Simulation summary

crystal & space group & case & functional & remark & result & experiment \\
\hline
Tl3WO3F3 & R3 & - & PBEsol & - & enthalpy of formation -1.90 eV/atom & - \\
CuFeSb & P4/nmm, No. 129 & - & HSE06 & - & net magnetization 0.89 Bohr magnetons per atom & saturation moment per atom = 0.5667 μB (polycrystal, 2 K, SQUID magnetometry) \\
(010)-oriented Nb8Ir surface & Fmmm, No. 69 & thickness t = 9.7 Å & HSEsol & doubtful: it includes the strain energy of another functional's geometry & surface formation energy 3.07 J m-2 & - \\
Ca3InN3 & Cmcm & (001) surface, 12.5 Å film & r2SCAN & - & surface formation energy 0.68 J m-2 & - \\